rev-vdW-DF2 run on rhombohedral O1 Tl2 [#166] finished: formation energy = -0.6 eV per atom; vs observed: formation enthalpy = -167 kJ/mol (298 K, Kubaschewski thermochemical tables)
learned potential, on a structure that it relaxed and DFT didn't run on ZrCuAs2 [P4/nmm], (112) surface finished: adsorption energy of H by a learned potential, on a structure that it relaxed and DFT didn't = -0.71 eV, adsorption energy of CH3 by a learned potential, on a structure that it relaxed and DFT didn't = 0.23 eV, adsorption energy of H less that of CH3 by a learned potential, on a structure that it relaxed and DFT didn't = -0.94 eV